First-principles data

MACE-MPA-0 (machine-learned potential) predicts that Cu3Ti-type Cu3Sn has a cell volume per atom of 14.4 Å³/atom. In experiments on Cu3Sn (Pmmn), the volume is 14.05 Å³/atom (diffraction).
PET-OMat-S (machine-learned potential) predicts that BeCd3Te4 (Amm2, no. 38) has a cell volume per atom of 32.6 Å³/atom.